DFT results

According to HSE06, an atomically thin sheet of Al₂SeS (remark: doubtful) has a valence band maximum below the vacuum level of 5.82 eV.
At the r2SCAN0 level, ScPb2NbO6 (Amm2) shows a computed largest spacing between adjacent energy levels near the Fermi level of 4.766 eV and a computed energy gap between occupied and unoccupied states of 4.766 eV. Measurements on ScPb2NbO6 (alloy, Pm-3m) find a band gap of 3.2 eV (optical absorption edge).
According to r2SCAN, a (010) slab of TiMo (Cmmm) (d_slab = 4.6 Å) (remark: doubtful: it includes the strain energy of another functional's geometry) has a γ_surf of 2.42 J m⁻².
According to HSE06@PBE, a (001) slab of Si-I (5.4 Å film with H-terminated surfaces) has a computed lowest direct band-gap energy E_dir of 2.738 eV. As measured, bulk Si (Fd-3m) has a smallest direct gap of 3.4 eV (298 K, at Γ).